Simulation summary

Compound & Symmetry & System & Method & Result & experiment \\
\hline
Pd4Ag2ZnHg & P4/mmm & 1:1 superlattice & LDA & density of states N(E) averaged over approximately E_F ± 0.4 eV 0.277 states/eV per atom & - \\
BSe & - & atomically thin sheet, two monolayers in the same orientation, selenium above selenium & HSE06+D3 & calculated smallest direct gap 4.047 eV; interlayer binding energy of the bilayer 0.171 J m-2 & - \\
cubic perovskite BaNbO3 & Pm-3m & - & LDA & density of states N(E) averaged over approximately E_F ± 0.4 eV 0.250 states/eV per atom & - \\
Sc4As2BiSb & R-3m & 1:1 superlattice & PET-OMat-S (machine-learned potential) & elastic stiffness c44 51.02 GPa; ν_H 0.283; longitudinal sound speed in the polycrystalline material 4.500 km/s; polycrystalline transverse sound velocity 2.475 km/s; Debye temperature from elastic constants 287.1 K & - \\
Mn2FeIr2CoGa2 & P-4m2 & - & PET-OMat-S (machine-learned potential) & formation energy -0.27 eV/atom & - \\
Hf2ZrTiN2 & Pm & 1 + 1 superlattice & HSE06 & V/N 14.9 Å^3/atom & - \\
Ti4In & Immm & - & PET-OMat-S (machine-learned potential) & V/N 18.2 Å^3/atom & - \\
Ti4Ni3Pt3 & C2/m & 2 + 2 superlattice & r2SCAN & calculated VBM–CBM gap 0.00 eV & - \\
D023 ZrAl3 & I4/mmm & - & PBEsol & V/N 17.1 Å^3/atom & volume 17.26 Å³/atom (diffraction) \\
BaSrCuO3 & Pmmn & 2:2 superlattice & r2SCAN+rVV10 & calculated VBM–CBM gap 0.00 eV & - \\
Mn2FeIr2CoAlGa & Pmm2 & 1:1 superlattice & HISS & V/N 13.8 Å^3/atom & - \\
HfNbSeSTe2 & P3m1 & 2:2 superlattice & rVV10 & incompressibility 35 GPa & - \\